Simulation summary

When CoIr3 (Pm-3m) (-2.4% biaxial strain in the (001) plane) is calculated with r²SCAN, the density is 20.29 g/cm^3, the avg. NN distance rNN is 2.600 Å, the shortest bond length from Ir to its first coordination sphere is 2.600 Å, the maximum first-shell Ir–neighbour separation r_max is 2.661 Å and the lattice strain Δd/d0 of the (001) planes is 2.126 %.
When monoclinic ZrNbSnS6 (Cm, #8) is calculated with r²SCAN+D3(BJ), the density is 4.184 g/cm^3, the avg. NN distance rNN is 2.503 Å, the cell length a is 13.25 Å, the b-axis lattice constant is 3.562 Å, the lattice parameter c is 8.587 Å and the conventional unit cell angle β is 104.1 °.
We ran r²SCAN on monoclinic TaMo6Cr (Cm, #8) and found that its density is 10.89 g/cm^3, its avg. NN distance rNN is 2.668 Å, its cell length a is 10.86 Å, its b-axis lattice constant is 8.865 Å, its lattice parameter c is 7.685 Å and its conventional unit cell angle β is 90.05 °.
We ran r²SCAN on monoclinic TaNb3N4 (Cm, #8) and found that its density is 9.859 g/cm^3, its avg. NN distance rNN is 2.217 Å, its cell length a is 10.70 Å, its b-axis lattice constant is 2.905 Å, its lattice parameter c is 5.808 Å and its conventional unit cell angle β is 105.8 °.
We ran r²SCAN on trigonal Pb2SnS3 (P-3m1, #164) and found that its density is 6.707 g/cm^3, its avg. NN distance rNN is 2.950 Å, its cell length a is 4.188 Å, its lattice parameter c is 10.26 Å and its mean distance d_avg of the 6 nearest atoms from the S site is 2.962 Å.
When tetragonal Au8Ag (I4/mmm, #139) (-0.5% uniaxial strain along [110]) is calculated with r²SCAN, the density is 17.61 g/cm^3.
We ran r²SCAN on rhombohedral CdFeC2O6 (R-3, #148) (spins alternating (0001) planes) and found that its density is 4.555 g/cm^3 and its avg. NN distance rNN is 1.472 Å.
When monoclinic ScMgAg2Au3 (C2, #5) is calculated with r²SCAN, the density is 11.27 g/cm^3, the avg. NN distance rNN is 2.765 Å, the cell length a is 5.339 Å, the b-axis lattice constant is 9.879 Å, the lattice parameter c is 5.501 Å and the conventional unit cell angle β is 117.2 °.
When monoclinic K3TaSeTe3 (Cm, #8) (Cm order with 44% unlike pairs) is calculated with HSE06, the density is 4.061 g/cm^3, the avg. NN distance rNN is 2.879 Å, the cell length a is 12.94 Å, the b-axis lattice constant is 11.09 Å, the lattice parameter c is 8.664 Å and the conventional unit cell angle β is 91.15 °.
When cubic BaPtSi (P213, #198) is calculated with r²SCAN, the density is 8.045 g/cm^3, the avg. NN distance rNN is 2.633 Å, the cell length a is 6.677 Å and the mean distance d_avg of the 3 nearest atoms from the Pt site is 2.393 Å. When it is measured, a = 6.639 Å (powder X-ray diffraction).
When rhombohedral Fr2Pt2Br3Cl3 (R-3m, #166) is calculated with r²SCAN, the density is 7.080 g/cm^3, the avg. NN distance rNN is 2.794 Å, the cell length a is 7.323 Å, the lattice parameter c is 17.91 Å and the mean distance d_avg of the 6 nearest atoms from the Pt site is 2.588 Å.
We ran r²SCAN on rhombohedral CaZn2Ga (R-3m, #166) and found that its density is 4.839 g/cm^3, its avg. NN distance rNN is 2.698 Å, its cell length a is 4.264 Å, its lattice parameter c is 15.73 Å and its mean distance d_avg of the 10 nearest atoms from the Zn site is 2.871 Å.